Calculated properties

Au2Pb [Fd-3m], -1% biaxial strain in the (001) plane by PBEsol => volume 20.8 Å³ per atom; vs experiment: unstrained Au2Pb (Fd-3m): volume = 20.75 Å³/atom (diffraction)
MnMo$_2$Hf [F$\bar{4}$3m, cubic] by vdW-DF-C09 => volume 15.2 Å³ per atom
AlFe$_6$Si [P4/mmm, tetragonal] by PBEsol => volume 11.3 Å³ per atom
ordered Rb$_{0.5}$K$_{0.5}$AgTe [P$\bar{3}$m1, trigonal] by PBEsol => volume 32.1 Å³ per atom
ordered Hf$_{0.5}$Ti$_{0.5}$Si$_{0.5}$Ge$_{0.5}$ [P2$_1$/m, monoclinic] by PBEsol => volume 16.2 Å³ per atom
SrMgAg2Ga2 [P-3m1] by PET-OMat-S (machine-learned potential) => volume 22.5 Å³ per atom
Mn$_3$Si [Pm$\bar{3}$n, cubic] by MS-B86bl (remark: doubtful) => volume 10.7 Å³ per atom; vs experiment: Mn3Si (Fm-3m): volume = 11.67 Å³/atom (diffraction)
Ti4CoAl3 [Cm] by PBEsol => volume 15.1 Å³ per atom
SnCd4Se2Te3 [R3m] by PET-MAD-S 1.6 (machine-learned potential) => volume 26.7 Å³ per atom
Sn$_3$Ge$_7$Si$_2$ [Cm, monoclinic] by GFN1-xTB (tight binding) => volume 25.7 Å³ per atom
In$_5$Cu [P4/mmm, tetragonal] by HSE06 => volume 23.6 Å³ per atom
Ni$_2$HfSi$_2$ [I4/mmm, tetragonal], ε_[100] = +0.75%, uniaxial by r²SCAN => volume 13.3 Å³ per atom
cubic perovskite MnTlF$_3$, ε_[001] = +1%, uniaxial by MACE-MPA-0 (machine-learned potential) => volume 16.2 Å³ per atom
chalcopyrite CuBSe2 [I-42d], -4.5% biaxial strain in the (001) plane by SOGGA11 => volume 16.2 Å³ per atom
Ag2GeSSe2 [Cmc21] by BEEF-vdW => volume 26.0 Å³ per atom
CuCo [C2, monoclinic] by WC => volume 10.9 Å³ per atom
PbB$_2$Te$_4$ [I422, tetragonal] by PET-OMat-S (machine-learned potential) => volume 28.3 Å³ per atom
ScZn$_2$LiO$_4$ [I$\bar{4}$2m, tetragonal] by r²SCAN => volume 12.0 Å³ per atom
RbHSe [P2$_1$/m, monoclinic] by PET-MAD-S 1.6 (machine-learned potential) => volume 29.1 Å³ per atom
MoSeTe [Cm, monoclinic], (100) plane strained biaxially by -0.5% by rev-vdW-DF2 => volume 22.8 Å³ per atom
Hg3TeSe2 [Cmc21], -1% uniaxial strain along [001] by r²SCAN => volume 31.5 Å³ per atom
Ni2SiO4 [Fd-3m], at 5 GPa by r²SCAN => volume 9.1 Å³ per atom; vs experiment: Ni2SiO4 (Fd-3m) at ambient pressure: volume = 9.30 Å³/atom (293 K, diffraction)
YSe$_2$ [P4/nmm, tetragonal] by r2SCAN-L => volume 22.9 Å³ per atom
ordered Ga$_{0.625}$Al$_{0.375}$P [Amm2, orthorhombic] by PBEsol => volume 20.2 Å³ per atom
InBi [P-6m2] by PBEsol => volume 28.6 Å³ per atom; vs experiment: InBi (P4/nmm): volume = 29.88 Å³/atom (diffraction)
SrTiH4 [R-3m], at 2 GPa by PET-MAD-S 1.6 (machine-learned potential) => volume 10.4 Å³ per atom
GaZr$_2$B [R$\bar{3}$m, rhombohedral], (11$\bar{2}$0) plane strained biaxially by -1% by HSE06 => volume 17.5 Å³ per atom
IrCr$_5$ [P4/mmm, tetragonal] by PBEsol => volume 11.7 Å³ per atom
Al$_5$NAs$_2$Sb$_2$ [R3m, rhombohedral] by N12 => volume 22.0 Å³ per atom
cubic FeBaO$_3$, ε_[001] = +2.4%, uniaxial by r²SCAN => volume 12.4 Å³ per atom; vs experiment: unstrained FeBaO3 (R3m): volume = 13.08 Å³/atom (293 K, diffraction)
Ag2CdSnTeS2Se [Cm], -1.2% uniaxial strain along [010] by PET-MAD-S 1.6+D3(BJ) (machine-learned potential) => volume 26.7 Å³ per atom
ZnSnSSe [P63mc], -1% biaxial strain in the (0001) plane by r2SCAN+rVV10 => volume 25.8 Å³ per atom